Calculated properties

PET-OMat-S (machine-learned potential) gives GaB₅P₆ (P31m, #157) an energy of formation of -0.31 eV/atom. PET-OMAD-S (machine-learned potential) gives cubic BaSnO₃ a volume of 14.0 Å³/atom. In the lab, it shows a volume of 13.87 Å³/atom (diffraction). r²SCAN+rVV10 gives Ge9Si (I-4m2) (+1.5% shear strain between [100] and [001]) a calculated smallest direct gap of 0.526 eV. LDA predicts that Ni₂GeSi (P2₁/c, #14) (remark: doubtful: it includes the strain energy of another functional's geometry) has an energy of formation of -0.46 eV/atom. PBEsol predicts that In₄Ga₂As₃Sb₃ (Amm2, #38) (at 3 GPa) has a volume of 22.7 Å³/atom. r2SCAN predicts that In₂Al₂PAs₃ (R3m, #160) (-0.8% biaxial strain in the (11-20) plane) has a lattice constant a of 3.806 Å, a lattice constant c of 37.74 Å, a density of 5.627 g/cm³, a mean distance to the nearest neighbour of 2.660 Å, a shortest distance from P to its first shell of neighbours of 2.527 Å and a longest distance from P to its first shell of neighbours of 2.789 Å. PBEsol predicts that CrTiCN (R3m, #160) (+2% biaxial strain in the (0001) plane) (remark: not the ground state) has a calculated band gap of 0.00 eV. PET-OMat-S (machine-learned potential) gives AlB2-type YB₂ (P6/mmm, #191) (+1.6% biaxial strain in the (0001) plane) an energy relative to the unstrained cell of 6.172 meV/atom and a mean in-plane stress, positive in tension of 4.931 GPa.